| formula | symmetry | case | measured | functional | remark | result |
|---|---|---|---|---|---|---|
| Sc3Zn2CdGa3O12 | #8 | [010] axis strained uniaxially by -1% | - | PBEsol | - | length of lattice vector a 5.745 angstrom; unit cell dimension b 9.805 angstrom; lattice constant c 8.819 angstrom; D_calc 5.340 g/cc; average nearest-neighbor distance 1.976 angstrom; shortest Zn nearest-neighbour distance 1.940 angstrom |
| GeSi5N8 | #6 | - | - | PBE | - | length of lattice vector a 7.723 angstrom; unit cell dimension b 2.957 angstrom; lattice constant c 7.746 angstrom; D_calc 3.517 g/cc; average nearest-neighbor distance 1.751 angstrom; β angle of the conventional unit cell 119.8 ° |
| TiTaNbCo9 | P4mm | +2.4% biaxial strain in the (001) plane | - | PBEsol | - | length of lattice vector a 3.653 angstrom; lattice constant c 10.42 angstrom; D_calc 10.17 g/cc; average nearest-neighbor distance 2.510 angstrom; shortest Nb nearest-neighbour distance 2.525 angstrom; distance from niobium to the furthest atom in its first coordination sphere 2.583 angstrom |
| cubic CsTlCl3 | Fm-3m | +3% uniaxial strain along [111] | - | LDA | - | length of lattice vector a 10.83 angstrom; D_calc 4.649 g/cc; average nearest-neighbor distance 2.831 angstrom; strain averaged over the two transverse directions -1.308 % |
| In9Ga3Se6TeS5 | P31m | -1% biaxial strain in the (0001) plane | - | PBE+D3(BJ) | - | length of lattice vector a 6.715 angstrom; lattice constant c 16.75 angstrom; D_calc 5.089 g/cc; average nearest-neighbor distance 2.558 angstrom; shortest Te nearest-neighbour distance 2.802 angstrom; distance from tellurium to the furthest atom in its first coordination sphere 2.802 angstrom |
| InGaN2 | P-4m2 | - | - | PBEsol | - | length of lattice vector a 3.337 angstrom; lattice constant c 4.784 angstrom; D_calc 6.628 g/cc; average nearest-neighbor distance 2.014 angstrom; shortest Ga nearest-neighbour distance 1.972 angstrom; distance from gallium to the furthest atom in its first coordination sphere 1.972 angstrom |
| Ni4OF6 | #186 | - | - | PBE+U | - | length of lattice vector a 7.123 angstrom; lattice constant c 5.354 angstrom |
| Hf3ZrN4 | Imm2 | -1% uniaxial strain along [010] | - | r2SCAN | - | length of lattice vector a 3.153 angstrom; unit cell dimension b 10.75 angstrom; lattice constant c 5.462 angstrom; D_calc 12.24 g/cc; average nearest-neighbor distance 2.251 angstrom; shortest Hf nearest-neighbour distance 2.244 angstrom |
| InGa2AlSe4 | #156 | biaxial ε∥ = -2%, (0001) plane | - | PBE+D3(BJ) | - | length of lattice vector a 3.744 angstrom; lattice constant c 32.84 angstrom; D_calc 4.976 g/cc; average nearest-neighbor distance 2.496 angstrom; shortest In nearest-neighbour distance 2.602 angstrom; distance from indium to the furthest atom in its first coordination sphere 2.654 angstrom |
| LaTiSi2 | #31 | biaxial ε∥ = -0.5%, (001) plane | - | PBE | - | length of lattice vector a 3.752 angstrom; unit cell dimension b 7.721 angstrom; lattice constant c 5.440 angstrom; D_calc 5.119 g/cc; average nearest-neighbor distance 2.631 angstrom; shortest La nearest-neighbour distance 2.984 angstrom |
| TaNbAsP | Imm2 | +2% uniaxial strain along [100] | - | PBE | - | length of lattice vector a 3.443 angstrom; unit cell dimension b 3.408 angstrom; lattice constant c 11.53 angstrom; D_calc 9.321 g/cc; average nearest-neighbor distance 2.573 angstrom; shortest Ta nearest-neighbour distance 2.579 angstrom |
| CuC2N2S2 | #2 | biaxial ε∥ = +2%, (010) plane | CuC2N2S2 (triclinic chain structure, P-1): a = 3.916, b = 5.656, c = 6.068 Å (295 K, synchrotron powder XRD, on the paper's own axes); unstrained CuC2N2S2 (P-1): density = 2.356 g/cm³ | PBE+D3(BJ) | - | length of lattice vector a 3.891 angstrom; unit cell dimension b 5.529 angstrom; lattice constant c 6.103 angstrom; D_calc 2.468 g/cc; average nearest-neighbor distance 1.408 angstrom; shortest C nearest-neighbour distance 1.182 angstrom |
| ZrTiVN3 | P3m1 | +0.8% uniaxial strain along [1-100] | - | r2SCAN | - | length of lattice vector a 3.085 angstrom; lattice constant c 7.400 angstrom; D_calc 6.348 g/cc; average nearest-neighbor distance 2.136 angstrom; shortest N nearest-neighbour distance 2.105 angstrom; distance from nitrogen to the furthest atom in its first coordination sphere 2.257 angstrom |
| CdMnTe2 | #156 | - | - | PBEsol | not the ground state | length of lattice vector a 4.515 angstrom; lattice constant c 7.316 angstrom; D_calc 5.431 g/cc; average nearest-neighbor distance 2.726 angstrom |
| cubic perovskite BaFeO3 | - | collinear AFM, moments changing sign from one (001) plane to the next | BaFeO3 (cubic perovskite, Pm-3m): a = 3.97 Å (powder); BaFeO3 (perovskite type): density = 6.303 g/cm³ (X-ray cell volume) | PBEsol | - | length of lattice vector a 3.909 angstrom; D_calc 6.705 g/cc; average nearest-neighbor distance 2.111 angstrom |
| BiSb3Te6 | R3m | - | - | PBE+D3(BJ) | - | length of lattice vector a 4.301 angstrom; lattice constant c 59.66 angstrom; D_calc 6.983 g/cc; average nearest-neighbor distance 3.049 angstrom |